Computed values

| Formula | Symmetry | System | Theory | Remark | Result | measured |
|---|---|---|---|---|---|---|
| SnAlGe2 | Pmm2 | - | MACE-MPA-0 (machine-learned potential) | without LO-TO splitting | highest Γ-point phonon frequency 206 cm-1 | - |
| TiCoNiSi6 | Imm2 | - | DFT-PBEsol | - | E_form -0.43 eV per atom | - |
| W2Se3S | Cm | -3% biaxial strain in the (100) plane | r2SCAN+rVV10 | doubtful | m_e* 0.45 m_0 | - |
| RbAgNiO2 | Cccm | - | DFT (r2SCAN) | - | maximum atom-resolved spin moment 1.510 μB | - |
| ScGaAs2O8 | P-4 | - | DFT-PBEsol | doubtful | mean nearest-neighbour (NN) spacing 1.743 Å; average distance from the As site to its 4 nearest neighbors 1.712 Å | - |
| Sr2HfZrO6 | Fm-3m | - | DFT-PBE | - | volume per atom 14.4 A^3/atom | - |
| Sc2InAlN4 | P3m1 | - | DFT-PBEsol | without LO-TO splitting | highest Γ-point phonon frequency 719 cm-1 | - |
| K2SbNbO6 | P4/mmm | - | DFT-PBE | without LO-TO splitting | highest Γ-point phonon frequency 726 cm-1 | - |
| Hf3Sn2Se6Te4 | P3m1 | - | SCAN | - | DOS near E_F (about ±0.4 eV) 0.266 states/eV per atom | - |
| Ta4AlTe8 | F-43m | - | DFT-PBE | - | density 8.338 g/cm3; mean nearest-neighbour (NN) spacing 2.702 Å; lattice constant a 11.22 Å; average distance from the Ta site to its 9 nearest neighbors 2.964 Å | - |
| stannite Cu2ZnSnSe4 | - | +1.6% biaxial strain in the (001) plane | DFT-PBEsol | - | E_strained − E_unstrained 2.273 meV atom⁻¹; mean in-plane stress σ_∥ (positive = tensile) 1.055 GPa | - |
| chalcopyrite AgInSe2 | - | - | DFT-PBEsol | - | volume per atom 27.3 A^3/atom | volume 27.27 Å³/atom (diffraction) |